First-principles data

According to PW91, the Ag-Cu-Al compound AgCu₂Al [P3m1] (remark: doubtful: it includes the strain energy of another functional's geometry) has a formation energy of -0.06 eV/atom.
According to DFT-PBEsol, hafnium tantalum nitride (HfTa₂N₃) [P3̄m1] (lattice fixed to that of HfZr₂N₃) has a density of states within about 0.2 eV of the Fermi level of 0.396 states/eV per atom.
According to DFT-PBEsol, rock-salt PbSe ([110] axis strained uniaxially by -0.8%) has an energy relative to the unstrained cell of 0.329 meV/atom and a uniaxial stress, positive in tension of -0.452 GPa.
According to DFT-PBE, K₃Cl₂Br [P3̄m1] (ε_biax = +2% in the (0001) plane, all other strains zero) has a mean electron effective mass of 0.39 m_e.
At the DFT-PBEsol level, CuCrSnS4 [Imma] shows a largest spin moment on one atom of 2.510 μB.
According to rigid-ion Morse (force field), Ba2ZrTiO6 [P4/mmm] (-0.5% biaxial strain in the (100) plane) has a volume of 13.8 Å³/atom.
According to vdW-DF-C09, AgVP2 [R-3m] has a volume of 15.1 Å³/atom.
At the DFT-r2SCAN level, ordered In₀.₅Al₀.₅Sb [P3m1] (+2% strain along the [112̄0] axis, no transverse cell relaxation) shows a theoretical smallest direct gap of 0.689 eV.
In the lab, GaP (F-43m) shows a highest zone-centre phonon of 364.2 cm⁻¹ (far-infrared ellipsometry). At the DFT (LDA) level, gallium phosphide (GaP) (remark: without LO-TO splitting) shows a highest zone-center phonon frequency of 365 cm-1.
According to PBE+D3(BJ), ZrPtSe₂Te₂ [P2/m] has a lattice constant a of 6.077 Å, a lattice constant b of 3.796 Å, a lattice constant c of 6.716 Å, a density of 7.906 g/cm³, a mean distance to the nearest neighbour of 2.656 Å and a β of the conventional cell of 108.5 °.
According to DFT-PBEsol, a sheet of molybdenum telluride (MoTe₂) (+2% in-plane uniaxial strain perpendicular to the shortest lattice vector, other dimensions fixed) (remark: doubtful) has a density of states within about 0.2 eV of the Fermi level of 0.234 states/eV per atom.
According to DFT-PBE, the Ni-Cu-Sn compound Ni₃Cu₃Sn₂ [Pmm2] (shear strain of +1.5% between the [010] and [001] directions) has a mean distance to the nearest neighbour of 2.608 Å, a shortest distance from Cu to its first shell of neighbours of 2.536 Å and a longest distance from Cu to its first shell of neighbours of 2.921 Å.
In the lab, unstrained ZnSiP2 (I-42d) shows a static permittivity of 11.2. According to DFT-PBEsol, chalcopyrite ZnSiP₂ (lattice fixed to that of ZnGeP₂) has a static dielectric constant of 12.9.
According to LAK, tantalum niobium vanadium oxide (Ta₂NbVO₁₀) [Pm] has a theoretical smallest direct gap of 1.641 eV.
Experimentally, Mg0.25Zn0.75O (alloy, wurtzite, P63mc) has a band gap of 3.8 eV (film, 300 K, optical absorption). At the PBE0@PBE level, ordered Mg₀.₂₅Zn₀.₇₅O [P3m1] shows a theoretical smallest direct gap of 3.744 eV.
At the DFT-PBE level, cubic PbZrO3 [Pm-3m] shows a Poisson's ratio (Hill average) of 0.285, a longitudinal speed of sound in a polycrystal of 5.762 km/s, a transverse speed of sound in a polycrystal of 3.159 km/s and an elastic Debye temperature of 429.3 K.
At the GFN1-xTB (tight binding) level, TaSi4C3Ge2 [P3m1] (remark: without LO-TO splitting) shows a highest zone-center phonon frequency of 755 cm-1.
According to DFT-PBEsol, TiSiN₂O [Cc] (+1% strain along the [001] axis, no transverse cell relaxation) has a mean distance to the nearest neighbour of 1.712 Å, a shortest distance from Ti to its first shell of neighbours of 1.810 Å and a longest distance from Ti to its first shell of neighbours of 1.932 Å.
According to DFT-PBE, scandium aluminum indium nitride (Sc₄AlInN₆) [C2/m] has a lattice constant a of 16.31 Å, a lattice constant b of 3.185 Å, a lattice constant c of 5.521 Å, a density of 4.984 g/cm³, a mean distance to the nearest neighbour of 2.194 Å and a β of the conventional cell of 109.5 °.
According to DFT-r2SCAN, BaSrZr2O6 [P4/mmm] (+1.6% uniaxial strain along [001]) has an energy relative to the unstrained cell of 3.136 meV/atom and a uniaxial stress, positive in tension of 4.423 GPa.
At the DFT-PBE level, L12 PdCu₃ (remark: without LO-TO splitting) shows a highest zone-center phonon frequency of 241 cm-1.
At the DFT-PBEsol level, NbW3CrN5 [P3m1] (-0.5% biaxial strain in the (0001) plane) (remark: doubtful) shows a largest spin moment on one atom of 0.526 μB.
At the DFT-PBEsol level, ordered GaP₀.₅Sb₀.₅ [R3m] shows a volume of 24.2 Å³/atom.
According to PET-OMat-S (machine-learned potential), ordered ZnS₀.₅Se₀.₅ [P3m1] (under biaxial strain of -0.8% in the (0001) plane) has an energy relative to the unstrained cell of 1.141 meV/atom and a mean in-plane stress, positive in tension of -1.062 GPa.
According to DFT-PBEsol, a sheet of molybdenum sulfide (MoS₂) (biaxial in-plane strain ε = -1.6%) has an energy relative to the unstrained cell of 8.654 meV/atom and a mean in-plane stress, positive in tension of -2.980 N/m.
At the DFT-PBEsol level, ordered In₀.₅Ga₀.₅P [P3m1] (+2% strain along the [0001] axis, no transverse cell relaxation) shows an energy relative to the unstrained cell of 4.022 meV/atom and a uniaxial stress, positive in tension of 3.077 GPa.
According to DFT-PBEsol, lithium silver telluride (LiAgTe) [F4̄3m] has a bulk modulus of 46 GPa.
At the PET-OMat-S (machine-learned potential) level, zirconium carbide (Zr₂C) [R3̄m] (lattice fixed to that of Ti₂C) shows a lowest optical phonon at the zone centre (negative if imaginary) of 205.4 cm⁻¹.
At the DFT-r2SCAN level, lithium aluminum vanadium oxide (LiAlVO₄) [Imma] shows a largest spin moment on one atom of 0.940 μB.
According to DFT-PBE, tantalum niobium tungsten oxide (Ta₂NbWO₈) [P1̄] (remark: doubtful: it includes the strain energy of another functional's geometry) has a formation energy of -2.36 eV/atom.
According to SevenNet-l3i5 (machine-learned potential), Mn2PtZn [P4/mmm] has a volume of 14.4 Å³/atom.
At the PW91 level, a sheet of SnBiSbSe4 (remark: doubtful) shows an ionization energy of 5.63 eV.